Al<sub>2</sub>Li<sub>6</sub>Si (space group P-3m1) by DFT (PBEsol) => density 1.50 g/cm³, energy above the convex hull of competing phases 11 meV per atom, density of states at the Fermi energy 0.22 per eV per atom
KO<sub>12</sub>Sr<sub>3</sub>Ta<sub>4</sub> (space group P-6m2) by r2SCAN meta-GGA (remark: the magnetic order is undecided) => maximum local moment m<sub>max</sub> 0.14 μB, μ_0M_s 0.04 T, unsigned degree of spin polarisation at E<sub>F</sub> 31 %
As<sub>2</sub>Cu<sub>2</sub>Ge<sub>3</sub>Te<sub>2</sub> (space group Cmc2<sub>1</sub>) by r2SCAN+rVV10 => volume 24 Å³ per atom
N<sub>3</sub>ScTi<sub>2</sub> (space group P-3m1) by DFT (PBEsol) => resistivity of a square wire of width 8 nm at 300 K 29.8 uOhm cm
N<sub>4</sub>Sr<sub>2</sub>TiW (space group P4mm) by r2SCAN, from the optical spectrum => Drude plasma energy ħω_p 3.44 eV
RhRuTc<sub>6</sub>Y<sub>4</sub> (space group P-3m1), (10-11) surface plane by r2SCAN meta-GGA => surface energy γ 2.1 J/m2
O<sub>5</sub>TaV (space group Pnma) by r2SCAN+U+rVV10 => volume 14 Å³ per atom
NaVO<sub>3</sub> (sodium trioxovanadate(V)) (space group R3c) by r2SCAN meta-GGA => volume 11 Å³ per atom [experimental value: NaVO3 (Cc): volume = 13.74 Å³/atom (diffraction)]
CuIn<sub>3</sub>Se<sub>5</sub> (space group P1) by Boltzmann equation in r2SCAN+rVV10 => Wigner coherence term as a fraction of the total lattice thermal conductivity at 300 K (r2SCAN, Boltzmann transport) 3.00 %, highest-to-lowest directional ratio of lattice thermal conductivity κ<sub>l</sub> at 300 K obtained by solving the BTE with r2SCAN force constants 1.20, lowest directional κ<sub>L</sub> at 300 K (r2SCAN, phonon BTE) 3.00 W/mK, mean relative spectral width of the phonon modes at 300 K from Boltzmann transport theory at the r²SCAN level 1.90 %, lattice thermal conductivity (κ<sub>xx</sub> + κ<sub>yy</sub> + κ<sub>zz</sub>)/3 at 300 K (r2SCAN, BTE) 3.26 W/mK
SnTe (tin monotelluride) (space group P6<sub>3</sub>mc), temperature: 300 by Boltzmann equation in r2SCAN => lattice thermal conductivity (κ<sub>xx</sub> + κ<sub>yy</sub> + κ<sub>zz</sub>)/3 at 300 K (r2SCAN, BTE) 1.00 W/mK, mean relative spectral width of the phonon modes at 300 K from Boltzmann transport theory at the r²SCAN level 2.99 %, Wigner coherence term as a fraction of the total lattice thermal conductivity at 300 K (r2SCAN, Boltzmann transport) 17.37 % [experimental value: SnTe (Fm-3m): thermal conductivity = 9.1 W/(m K) (300 K)]
AsSbTe<sub>3</sub> (space group R3m) by HSE06 hybrid DFT => theoretical E<sub>g</sub> 0.5 eV
B<sub>2</sub>LaNa<sub>3</sub>O<sub>6</sub> (space group P2<sub>1</sub>/c) by HSE06 hybrid DFT => magnetization M 0.0 Bohr magnetons per atom